Computed values

Crystal, Symmetry, Case, Theory, Atomic volume [Å³ per atom], expt.
ordered Ge₂.₅Sn₀.₅N₄, I4̄, -, PET-OMat-S (machine-learned potential), 12.3, -
MnCoNi2B4, Pm, -, PBE, 8.0, -
ordered Sn₀.₅Ge₀.₅Se, P4mm, -, rVV10, 27.4, -
NbCoCu, Imma, -2.4% uniaxial strain along [001], PBEsol, 12.7, -
Ga₃Al₂AsSb₄, Imm2, -, PET-OMAD-S (machine-learned potential), 27.5, -
GaIn₂N₃, P3m1, -, MACE-MPA-0 (machine-learned potential), 14.7, -
InAl2BN4, P3m1, -, r2SCAN, 10.6, -
zinc-blende nickel monoxide, -, -, PBE, 11.3, NiO (Fm-3m): volume 9.12 Å³/atom (diffraction)
InAl₂Sb₃, P3m1, -, PBE+D3, 31.4, -
L10 PtFe, P4/mmm, -, PBEsol, 13.5, volume 13.80 Å³/atom (diffraction)
ScNi₅, P6/mmm, (101̄0) plane strained biaxially by -1.2%, PBE, 12.7, unstrained ScNi5 (P6/mmm): volume 12.34 Å³/atom (diffraction)
ordered Hf₀.₇₅Zr₀.₂₅, Pmm2, at 2 gigapascals, PET-OMat-S (machine-learned potential), 22.2, -